Calculations on the gallium aluminum nitride Ga5AlN6 (space group No. 8) with RPBE yield an electron band mass of 0.18 m_e.
With PET-MAD-S 1.6 (machine-learned potential), we obtain for CuLuSSe (space group No. 109) an enthalpy of formation of -1.34 eV/atom.
With PBEsol, we obtain for the titanium carbide Ti8C5 (space group No. 166) a density of states N(E) averaged over approximately EF ± 0.4 eV of 0.503 states/eV per atom.
With r2SCAN+rVV10, we obtain for the hafnium tungsten nitride HfW7N8 (space group No. 65) (constrained to the HfNb7N8 lattice) a theoretical band-gap energy of 0.00 eV.
Calculations on the tin nitride Sn3N4 (space group No. 220) with revPBE+D3(BJ) (remark: without LO-TO splitting) yield a highest phonon wavenumber at q = 0 (without LO–TO splitting) of 656 cm⁻¹.
Calculations on LiSr3IrO6 (space group R-3c) (+0.5% biaxial strain in the (0001) plane) with PBEsol yield a (0001) out-of-plane strain of -0.317 %.
With HSE06, we obtain for Ge3Si (space group No. 31) a theoretical band-gap energy of 0.76 eV.
Calculations on Ge5PbSi10 (space group No. 1) with PET-MAD-S 1.6 (machine-learned potential) (remark: without LO-TO splitting) yield a highest phonon wavenumber at q = 0 (without LO–TO splitting) of 492 cm⁻¹.
With rigid-ion Morse (force field), we obtain for MgZnO2 (space group P3m1) (+3.6% biaxial strain in the (0001) plane, other dimensions held) a ΔE vs. the undeformed cell of 27.42 meV/atom and a mean in-plane normal stress in the tension-positive convention of 9.443 GPa.
With PBEsol, we obtain for Al8C3Sn3 (space group C2/m) (remark: doubtful) a density of states N(E) averaged over approximately EF ± 0.4 eV of 0.255 states/eV per atom.
With PBE, we obtain for the calcium gallium oxide CaGa4O7 (space group No. 15) (-2% (001) biaxial strain) an electron band mass of 0.36 m_e.
Calculations on HgPb2S2Te (space group No. 156) with PBE yield a theoretical band-gap energy of 0.00 eV.
With PET-OMat-S (machine-learned potential), we obtain for HgIn2S4 (space group I-4) a lowest optical phonon frequency at Γ (imaginary shown as negative) of 48.39 cm⁻¹.
Calculations on ClMn2P (space group No. 166) (at p = 3 GPa) with PBE+U yield a net magnetic moment μ of 0.00 μB per atom.
Calculations on CoGePtSi (space group No. 25) with PBE (remark: doubtful) yield a net magnetic moment μ of 0.06 μB per atom.
Calculations on MoSeTe (space group No. 187) with PBE+D3(BJ) yield a lowest optical phonon frequency at Γ (imaginary shown as negative) of 31.53 cm⁻¹.
Calculations on O3PbSi (space group No. 63) with r2SCAN+rVV10 yield a compression modulus of 139 GPa. In the lab, O3PbSi (P2/c) shows a bulk modulus of 52 GPa (synchrotron X-ray diffraction in a diamond anvil cell with helium).
With r²SCAN, we obtain for rocksalt BiLu (space group No. 225) (remark: without LO-TO splitting) a highest phonon wavenumber at q = 0 (without LO–TO splitting) of 118 cm⁻¹.
With GFN1-xTB (tight binding), we obtain for B3AlP4 (space group P-4m2) an atomic volume of 14.1 Å³/atom.
Calculations on tetragonal LiO2Y with LDA yield an electron band mass of 0.48 m_e.
Calculations on the tin oxide SnO2 (space group No. 137) with PBEsol (remark: doubtful) yield an average electronic part of the relative permittivity of 5.628 and a n_avg (long-wavelength limit, mean over directions) of 2.372. In the lab, SnO2 (P42/mnm) shows an electronic permittivity of 4.05 (average over crystal directions). In the lab, SnO2 (cassiterite, P42/mnm) shows a refractive index of 1.9968 (at 589 nm, anisotropic crystal).
With PBE+D3(BJ), we obtain for In2NP (space group No. 156) a theoretical band-gap energy of 0.00 eV.
Calculations on GeC (space group P63/mmc) with LAK (remark: doubtful: it includes the strain energy of another functional's geometry) yield an energy relative to the Cm phase of 594.5 meV/atom.
Calculations on AlO4P (space group No. 82) ((001) in-plane biaxial strain of -2.25%, no out-of-plane cell relaxation) with LDA yield a theoretical band-gap energy of 6.06 eV. In experiments on unstrained AlO4P (phase not stated), the optical gap is 8.1 eV.